First-principles data

In experiments on unstrained SiC (24-layer polytype, R3m), the volume is 10.37 Å³/atom (diffraction). PBEsol predicts that 4H-SiC (+1.5% biaxial strain parallel to (0001)) has a volume of 10.6 Å³/atom.

PBE predicts that Ni2GeAs (Pmmn) has a volume of 14.3 Å³/atom.